Relaxed structures from a DFT study of 2H-WS2 (P63/mmc) with F on 1% of the S sites (3.7×10²⁰ cm⁻³); bulk layered crystal, periodic array of neutral dopants, at the undoped r2SCAN+rVV10 lattice

They can include metastable forms, forms that only their symmetry keeps from distorting, and reference structures, such as a clean host or a free molecule. Many lattices were held, and may come from another functional.

A doped cell (1 F, 99 S and 50 W atoms, net moment 1 μB), relaxed in r2SCAN+rVV10 on the undoped crystal's lattice:
150
Lattice="0 0 12.4942 7.9262 13.7286 0 -7.9262 13.7286 0" pbc="T T T"
S 0 3.66 1.56
S -1.585 6.406 1.558
S 1.585 6.406 1.558
S -3.171 9.153 1.559
S 0 9.153 1.558
S 3.171 9.153 1.559
S -4.756 11.897 1.562
S -1.586 11.898 1.559
S 1.586 11.898 1.559
S 4.756 11.897 1.562
S -6.342 14.644 1.563
S -3.172 14.643 1.56
S 0 14.643 1.559
S 3.172 14.643 1.56
S 6.342 14.644 1.563
S -4.756 17.389 1.56
S -1.586 17.389 1.558
S 1.586 17.389 1.558
S 4.756 17.389 1.56
S -3.171 20.135 1.559
S 0 20.135 1.558
S 3.171 20.135 1.559
S -1.585 22.881 1.559
S 1.585 22.881 1.559
S 0 25.627 1.559
W 0 1.831 3.129
W -1.585 4.576 3.125
W 1.585 4.576 3.125
W -3.171 7.322 3.125
W 0 7.322 3.124
W 3.171 7.322 3.125
W -4.757 10.067 3.127
W -1.586 10.067 3.125
W 1.586 10.067 3.125
W 4.757 10.067 3.127
W -6.342 12.813 3.128
W -3.171 12.813 3.127
W 0 12.813 3.125
W 3.171 12.813 3.127
W 6.342 12.813 3.128
W -4.756 15.559 3.127
W -1.585 15.558 3.125
W 1.585 15.558 3.125
W 4.756 15.559 3.127
W -3.17 18.304 3.125
W 0 18.304 3.124
W 3.17 18.304 3.125
W -1.585 21.051 3.125
W 1.585 21.051 3.125
W 0 23.796 3.124
S 0 3.662 4.693
S -1.585 6.407 4.69
S 1.585 6.407 4.69
S -3.171 9.152 4.691
S 0 9.152 4.69
S 3.171 9.152 4.691
S -4.757 11.898 4.693
S -1.585 11.898 4.691
S 1.585 11.898 4.691
S 4.757 11.898 4.693
S -6.341 14.643 4.694
S -3.17 14.643 4.692
S 0 14.643 4.691
S 3.17 14.643 4.692
S 6.341 14.643 4.694
S -4.755 17.39 4.692
S -1.585 17.389 4.69
S 1.585 17.389 4.69
S 4.755 17.39 4.692
S -3.17 20.135 4.69
S 0 20.135 4.69
S 3.17 20.135 4.69
S -1.582 22.881 4.692
S 1.582 22.881 4.692
S 0 25.622 4.694
S 0 1.824 7.82
S -1.586 4.573 7.796
S 1.586 4.573 7.796
S -3.177 7.32 7.786
S 0 7.322 7.786
S 3.177 7.32 7.786
S -4.805 10.076 7.797
S -1.594 10.07 7.788
S 1.594 10.07 7.788
S 4.805 10.076 7.797
S -6.387 12.779 7.845
S -3.192 12.808 7.811
S 0 12.814 7.797
S 3.192 12.808 7.811
S 6.387 12.779 7.845
S -4.762 15.552 7.807
S -1.588 15.557 7.805
S 1.588 15.557 7.805
S 4.762 15.552 7.807
S -3.167 18.3 7.798
S 0 18.309 7.805
S 3.167 18.3 7.798
S -1.578 21.053 7.798
S 1.578 21.053 7.798
F 0 23.467 7.994
W -3.187 9.152 9.346
W 3.187 9.152 9.346
W 0 3.667 9.368
W -1.587 6.41 9.354
W 1.587 6.41 9.354
W 0 9.153 9.35
W -4.779 11.89 9.383
W -1.589 11.896 9.36
W 1.589 11.896 9.36
W 4.779 11.89 9.383
W -6.335 14.649 9.391
W -3.174 14.644 9.372
W 0 14.641 9.367
W 3.174 14.644 9.372
W 6.335 14.649 9.391
W -4.754 17.392 9.366
W -1.585 17.39 9.369
W 1.585 17.39 9.369
W 4.754 17.392 9.366
W -3.167 20.135 9.357
W 0 20.145 9.372
W 3.167 20.135 9.357
W -1.562 22.871 9.364
W 1.562 22.871 9.364
W 0 25.707 9.506
S 0 1.848 10.945
S -1.587 4.587 10.928
S 1.587 4.587 10.928
S -3.172 7.327 10.918
S 0 7.327 10.918
S 3.172 7.327 10.918
S -4.776 10.038 10.925
S 4.776 10.038 10.925
S -1.593 10.06 10.915
S 1.593 10.06 10.915
S -3.17 12.805 10.932
S 0 12.805 10.927
S 3.17 12.805 10.932
S -4.747 15.573 10.943
S -1.584 15.558 10.935
S 1.584 15.558 10.935
S 4.747 15.573 10.943
S -3.17 18.311 10.931
S 0 18.308 10.936
S 3.17 18.311 10.931
S -1.596 21.065 10.933
S 1.596 21.065 10.933
S 0 23.804 10.921
S -6.305 12.851 11.002
S 6.305 12.851 11.002

A doped cell (1 F, 99 S and 50 W atoms, net moment 1 μB), relaxed in r2SCAN+rVV10 on the undoped crystal's lattice:
150
Lattice="0 0 12.4942 7.9262 13.7286 0 -7.9262 13.7286 0" pbc="T T T"
S 0 3.661 1.558
S -1.586 6.407 1.558
S 1.586 6.407 1.558
S -3.171 9.152 1.56
S 0 9.153 1.559
S 3.171 9.152 1.56
S -4.756 11.898 1.56
S -1.586 11.898 1.559
S 1.586 11.898 1.559
S 4.756 11.898 1.56
S -6.341 14.643 1.56
S -3.171 14.644 1.559
S 0 14.644 1.558
S 3.171 14.644 1.559
S 6.341 14.643 1.56
S -4.755 17.389 1.559
S -1.585 17.39 1.559
S 1.585 17.39 1.559
S 4.755 17.389 1.559
S -3.17 20.136 1.56
S 0 20.136 1.56
S 3.17 20.136 1.56
S -1.585 22.881 1.558
S 1.585 22.881 1.558
S 0 25.626 1.558
W 0 1.83 3.125
W -1.585 4.576 3.124
W 1.585 4.576 3.124
W -3.171 7.322 3.125
W 0 7.322 3.124
W 3.171 7.322 3.125
W -4.758 10.067 3.126
W -1.585 10.068 3.125
W 1.585 10.068 3.125
W 4.758 10.067 3.126
W -6.342 12.812 3.126
W -3.171 12.813 3.126
W 0 12.813 3.125
W 3.171 12.813 3.126
W 6.342 12.812 3.126
W -4.756 15.559 3.125
W -1.585 15.559 3.125
W 1.585 15.559 3.125
W 4.756 15.559 3.125
W -3.17 18.305 3.125
W 0 18.305 3.126
W 3.17 18.305 3.125
W -1.585 21.052 3.126
W 1.585 21.052 3.126
W 0 23.796 3.124
S 0 3.661 4.691
S -1.585 6.407 4.691
S 1.585 6.407 4.691
S -3.172 9.153 4.691
S 0 9.152 4.691
S 3.172 9.153 4.691
S -4.757 11.897 4.692
S -1.585 11.898 4.691
S 1.585 11.898 4.691
S 4.757 11.897 4.692
S -6.341 14.643 4.691
S -3.17 14.644 4.691
S 0 14.644 4.691
S 3.17 14.644 4.691
S 6.341 14.643 4.691
S -4.756 17.39 4.691
S -1.585 17.39 4.691
S 1.585 17.39 4.691
S 4.756 17.39 4.691
S -3.17 20.136 4.691
S 0 20.137 4.692
S 3.17 20.136 4.691
S -1.582 22.883 4.693
S 1.582 22.883 4.693
S 0 25.623 4.693
S 0 1.825 7.793
S -1.587 4.575 7.792
S 1.587 4.575 7.792
S -3.175 7.324 7.793
S 0 7.324 7.792
S 3.175 7.324 7.793
S -4.807 10.067 7.814
S -1.593 10.07 7.798
S 1.593 10.07 7.798
S 4.807 10.067 7.814
S -6.367 12.77 7.814
S -3.188 12.803 7.811
S 0 12.812 7.805
S 3.188 12.803 7.811
S 6.367 12.77 7.814
S -4.757 15.551 7.798
S -1.586 15.56 7.805
S 1.586 15.56 7.805
S 4.757 15.551 7.798
S -3.165 18.31 7.798
S 0 18.325 7.811
S 3.165 18.31 7.798
S -1.56 21.095 7.814
S 1.56 21.095 7.814
F 0 23.796 7.989
W 0 3.661 9.357
W -1.586 6.407 9.357
W 1.586 6.407 9.357
W -3.176 9.149 9.363
W 3.176 9.149 9.363
W 0 9.153 9.361
W -4.777 11.886 9.382
W -1.59 11.895 9.368
W 1.59 11.895 9.368
W 4.777 11.886 9.382
W -6.347 14.641 9.363
W -3.176 14.641 9.368
W 0 14.644 9.37
W 3.176 14.641 9.368
W 6.347 14.641 9.363
W -4.755 17.389 9.361
W -1.586 17.395 9.368
W 1.586 17.395 9.368
W 4.755 17.389 9.361
W -3.171 20.142 9.363
W 3.171 20.142 9.363
W 0 20.16 9.382
W -1.565 22.892 9.411
W 1.565 22.892 9.411
W 0 25.604 9.411
S 0 1.834 10.926
S -1.584 4.577 10.924
S 1.584 4.577 10.924
S -3.167 7.32 10.926
S 0 7.321 10.924
S 3.167 7.32 10.926
S -4.761 10.047 10.949
S 4.761 10.047 10.949
S -1.587 10.062 10.929
S 1.587 10.062 10.929
S -6.362 12.82 10.949
S -3.177 12.81 10.936
S 0 12.81 10.933
S 3.177 12.81 10.936
S 6.362 12.82 10.949
S -4.761 15.56 10.929
S -1.588 15.561 10.933
S 1.588 15.561 10.933
S 4.761 15.56 10.929
S -3.174 18.309 10.929
S 0 18.312 10.936
S 3.174 18.309 10.929
S -1.601 21.065 10.949
S 1.601 21.065 10.949
S 0 23.796 10.964
